Computed values

At the PW91 level, WC-type NbN (-3.6% (101̄0) biaxial strain) shows an electronic DOS in a window of about ±0.2 eV centered on the Fermi energy of 0.125 states/eV per atom. According to RPBE, SbAlP₂ (space group P4̄m2, #115) has an electronic DOS in a window of about ±0.2 eV centered on the Fermi energy of 0.301 states/eV per atom and a mean carrier speed at the Fermi energy of 4.823 10⁵ m/s. According to r2SCAN, W2Mo (space group P-3m1) has an electronic DOS in a window of about ±0.2 eV centered on the Fermi energy of 0.448 states/eV per atom and a mean carrier speed at the Fermi energy of 8.185 10⁵ m/s. According to PBEsol, ZrMoN₂ (space group R3̄m, #166) (+1.5% (0001) biaxial strain) has an electronic DOS in a window of about ±0.2 eV centered on the Fermi energy of 0.574 states/eV per atom, a strain energy of 6.080 meV atom⁻¹ and an average in-plane stress (tensile positive) of 5.874 GPa. According to PBEsol, PtLiSi (space group F4̄3m, #216) (+1% (001) biaxial strain) has an electronic DOS in a window of about ±0.2 eV centered on the Fermi energy of 0.437 states/eV per atom, a mean carrier speed at the Fermi energy of 8.320 10⁵ m/s, a strain energy of 0.735 meV atom⁻¹ and an average in-plane stress (tensile positive) of 0.992 GPa. According to PBEsol, CeAlSn (space group I4₁md, #109) (-0.8% (001) biaxial strain) (remark: doubtful) has an electronic DOS in a window of about ±0.2 eV centered on the Fermi energy of 2.530 states/eV per atom. According to PBE, ordered W₀.₅Mo₀.₅ (space group R3̄m, #166) (at p = 6 GPa) (remark: doubtful: the k-mesh, or the interpolation on it, may be too coarse) has an electronic DOS in a window of about ±0.2 eV centered on the Fermi energy of 0.783 states/eV per atom and a mean carrier speed at the Fermi energy of 6.633 10⁵ m/s. According to LDA, D022 VPd₃ (space group I4/mmm, #139) (remark: not the ground state) has an electronic DOS in a window of about ±0.2 eV centered on the Fermi energy of 0.835 states/eV per atom, a mean carrier speed at the Fermi energy of 2.903 10⁵ m/s, a spin polarization near EF of 14.41 % and a largest single-site spin moment (m_max) of 0.234 μ_B. At the PBEsol level, Fe2Co4ZnSi (space group R-3m) (remark: doubtful) shows an electronic DOS in a window of about ±0.2 eV centered on the Fermi energy of 0.314 states/eV per atom and a spin polarization near EF of 41.44 %. According to PBEsol, ordered Hf₁.₅Ti₁.₅C₂ (space group P3m1, #156) (remark: doubtful) has an electronic DOS in a window of about ±0.2 eV centered on the Fermi energy of 0.279 states/eV per atom. According to r2SCAN, L10 NiFe (-1.5% (100) biaxial strain) has an electronic DOS in a window of about ±0.2 eV centered on the Fermi energy of 0.544 states/eV per atom, a mean carrier speed at the Fermi energy of 5.634 10⁵ m/s, a spin polarization near EF of -52.52 % and a largest single-site spin moment (m_max) of 2.830 μ_B. When unstrained NiFe (alloy, Fm-3m) is measured, the ordered moment is 2.6 μB (for Fe, neutron diffuse scattering). At the PBEsol level, NiGa2SnO6 (space group P-6m2) shows an electronic DOS in a window of about ±0.2 eV centered on the Fermi energy of 0.115 states/eV per atom. According to rVV10, RuCoNiSi₆ (space group I4mm, #107) (at p = 1.5 GPa) has an electronic DOS in a window of about ±0.2 eV centered on the Fermi energy of 0.384 states/eV per atom. At the r2SCAN+rVV10 level, CoCuGeSi (space group Pmc2₁, #26) shows an electronic DOS in a window of about ±0.2 eV centered on the Fermi energy of 0.292 states/eV per atom. According to LDA, a 2D sheet of ordered TiTe₁.₅S₀.₅ has an electronic DOS in a window of about ±0.2 eV centered on the Fermi energy of 0.649 states/eV per atom. At the PBEsol level, NbV (space group Cmmm, #65) (+1.2% (010) biaxial strain) shows an electronic DOS in a window of about ±0.2 eV centered on the Fermi energy of 1.629 states/eV per atom, a mean carrier speed at the Fermi energy of 3.997 10⁵ m/s and an average in-plane stress (tensile positive) of 2.297 GPa.